First-principles data

Within r2SCAN meta-GGA, Ca2GdBiO6 [R3] is found to have a m_e* of 0.69 m_e.
Within r2SCAN meta-GGA, Zr3PdAl3Ge2 [P-62m] is found to have an electric field gradient (EFG) V_zz at zirconium nuclei of -0.24 ×10²¹ V/m², a zirconium electric field gradient (EFG) asymmetry parameter of 0.07, a magnitude of the Zr quadrupole coupling constant of 1.00 MHz, a highest-frequency Zr NQR line of 0.301 MHz, an electric field gradient (EFG) V_zz at palladium nuclei of -2.10 ×10²¹ V/m² and a palladium electric field gradient (EFG) asymmetry parameter of 0.00.
Within HSE06 hybrid DFT, NaLa2PaN4 [Fmm2] is found to have a calculated smallest direct gap of 1.38 eV, a calculated band gap with SOC of 1.06 eV and a calculated smallest direct gap including spin–orbit coupling (SOC) of 1.18 eV.
NaGeSbO5 [C2/c] was studied in r2SCAN meta-GGA, where its elastic modulus c11 equals 130 GPa, its elastic modulus c12 equals 66.5 GPa, its elastic modulus c13 equals 61.3 GPa, its elastic modulus c22 equals 240 GPa, its elastic modulus c23 equals 73.0 GPa and its elastic modulus c33 equals 224 GPa.
Tc(HF2)F4 [P-1] was studied in HSE06 hybrid DFT, where its calculated smallest direct gap equals 2.51 eV.
Within r2SCAN meta-GGA, ordered Ba0.5Sr1.5In [Pmc21] is found to have a density of states at the Fermi level of 0.57 per eV per atom.
Sr2MgZn3Sn4 [P-4m2] was studied in r2SCAN meta-GGA, where its σ_abs/V for a small spherical nanoparticle in water at λ = 400–700 nm equals 10 μm²/μm³ and its σ_abs/V for a small spherical nanoparticle in water at λ = 700–1350 nm equals 6.6 μm²/μm³.
Within r2SCAN meta-GGA, Nb2RhPt [I4/mmm] is found to have a real part of the dielectric function at 633 nm of -4.2 and a dielectric loss factor ε″ at 633 nm wavelength of 36.
Within r2SCAN meta-GGA, the 57Fe Mössbauer spectrum of Cr2FeNi [Pmmm] is found to have a δ_IS (Fe, rel. to α-Fe) of -0.08 mm/s, a QS(Fe) of 0.14 mm/s, an electric field gradient (EFG) V_zz at iron nuclei of 0.81 ×10²¹ V/m², an iron electric field gradient (EFG) asymmetry parameter of 0.17 and an integrated spin magnetisation in the sphere centred on the iron site of 2.98 μB.
Within r2SCAN meta-GGA, SrAgAl2 [Cmcm] is found to have a plasma frequency ω_p of 4.50 eV, a square root of the mean-square Fermi velocity of 6.94 ×10⁵ m/s, a ρ·λ of 18.0 ×10⁻¹⁶ Ω m², a lowest plasma frequency ω_p of 3.90 eV, a maximum plasma energy ħω_p of 4.81 eV and a figure of merit ρλ along the optimal transport axis of 16.7 ×10⁻¹⁶ Ω m².
Within r²SCAN+U, MnSeO3 [Pnma] is found to have an average volume per atom of 12.4 Å³ per atom. In the lab, MnSeO3 (Pnma) shows a volume of 12.33 Å³/atom (diffraction).
Within r2SCAN meta-GGA, Ti5Zn4Ga [P4/mmm] is found to have a σ_abs/V for a small spherical nanoparticle in water at λ = 400–700 nm of 16 μm²/μm³ and a σ_abs/V for a small spherical nanoparticle in water at λ = 700–1350 nm of 6.1 μm²/μm³.